Calculated properties

hybrid DFT (HSE06) gives Cs2Al2O(AsO4)2 in P-1, No. 2 a ΔHf of -2.1 eV per atom.
r2SCAN+rVV10 gives TlGeTe2 in C2/m, No. 12 a net magnetic moment μ of 0.0 μB/atom.
HSEsol gives AgBr2 in C2/m, No. 12 a calculated Eg of 1.7 eV.
G0W0 with the Bethe-Salpeter equation (from r2SCAN) predicts that SiPN3 in P21, No. 4 has a lowest direct exciton energy (G0W0+BSE) of 6.16 eV and a calculated electron–hole binding energy counted in the optical gap E_opt of 0.65 eV.
r2SCAN+rVV10 gives elpasolite Cs2NaLuF6 a calculated Eg of 7.1 eV.
DFT (PBE) predicts that Ce5Fe2B6 in R-3m, No. 166 has a net magnetic moment μ of 0.0 μB/atom.
an optimally tuned hybrid with spin-orbit coupling predicts that chalcopyrite Ga2SbAs has a calculated Eg of 0.9 eV. Experimentally, GaAs0.5Sb0.5 (alloy, F-43m) has a band gap of 0.81 eV.
DFT (PBE) gives CuCrSe2 in R3m, No. 160 a ΔHf of -0.4 eV per atom.
hybrid DFT (HSE06) gives Th3Zr2Pt5Sn5 in C2 a calculated minimum direct energy gap of 1.30 eV.
diffusion Monte Carlo on cohesion (with LDA's fixed nodes) gives LiSb3O4Br2 in Amm2 an E_coh (DMC) of 3.68 eV per atom.
DFT (r2SCAN) gives Li4ZnF6 in R3, No. 146 a net magnetic moment μ of 0.0 μB/atom.
hybrid DFT (HSE06) predicts that Ba2Si6P6S5 in C2, No. 5 has a calculated Eg of 1.6 eV.
DFT (r2SCAN) gives CaRhO3 in Cmcm, No. 63 a ΔE for O2 release of 2.22 eV per molecule and a first-step weight loss due to O2 release of 4.2 %.
r2SCAN+rVV10 predicts that AgTaS3 in Cmcm has a ΔHf of -0.8 eV per atom.
G0W0@r2SCAN gives NaBa2TcO6 in Fm-3m, No. 225 a minimum direct G0W0 band gap (r2SCAN starting point) of 2.74 eV and a ΔEg (direct minus fundamental, G0W0 from r²SCAN) of 0.05 eV.
DFT (r2SCAN) gives alpha-PbSnF4 in P4/nmm, No. 129 a net magnetic moment μ of 0.0 μB/atom.
DFT (r2SCAN) predicts that Ce3Cu3Ge2Si in P-62m, No. 189 has a ΔHf of -0.7 eV per atom.
r2SCAN+rVV10 gives Rb4RaAs2 in Pnma, No. 62 a calculated minimum direct energy gap of 0.14 eV.
DFT (r2SCAN) predicts that Li4BN2(N3) in P4/mmm, No. 123 has an electronic contribution to the dielectric constant of 2.88.
DFT (PBE) gives LiIrSn2 in Fm-3m, No. 225 a net magnetic moment μ of 0.0 μB/atom.
DFT (r2SCAN) predicts that MnRhIr2Si2 in Pm, No. 6 has a ΔHf of -0.7 eV per atom.
hybrid DFT (HSE06) gives AlH8PO8 in I-4c2, No. 120 a calculated minimum direct energy gap of 7.22 eV.
hybrid DFT (HSE06) gives BaGaSnH in P3m1, No. 156 a calculated minimum direct energy gap of 0.81 eV.
hybrid DFT (HSE06) predicts that PbBiO2F in P21/m, No. 11 has a calculated minimum direct energy gap of 3.34 eV.
r2SCAN+U predicts that CeCrOsO6 in P21/c, No. 14 has a mean atomic volume of 12 Å3/atom.
DFT (r2SCAN) gives SrCa2MoO6 in P-1, No. 2 a ΔHf of -2.9 eV per atom.
DFT (r2SCAN) gives La2NiMnO6 in Fm-3m, No. 225 a calculated Eg of 1.4 eV. In experiments on La2NiMnO6 (P21/c), the band gap is 1.4 eV.
DFT (r2SCAN) gives NaCeIO6 in P312, No. 149 a ρ of 4.69 g/cm3, an energy relative to competing phases of 142 meV per atom and a cohesive energy per atom of 4.23 eV per atom.
DFT (PBE) predicts that KGd3S5 in C2/m, No. 12 has a calculated minimum direct energy gap of 1.79 eV.
DFT (r2SCAN) predicts that TcMn6Ir6 in Cmcm, No. 63 has a ΔHf of -0.3 eV per atom.
PBEsol+U+V (U and V by linear response) gives FeO in C2/c, No. 15 (element: Fe) a maximum local magnetic moment (PBEsol+U+V) of 3.38 μB.
DFT (r2SCAN) gives Mn5PdGa3 in P-1, No. 2 a ρ of 7.53 g/cm3, an energy relative to competing phases of 36 meV per atom, a cohesive energy per atom of 3.46 eV per atom and an electronic density of states at the Fermi level N(EF) of 0.44 per eV per atom.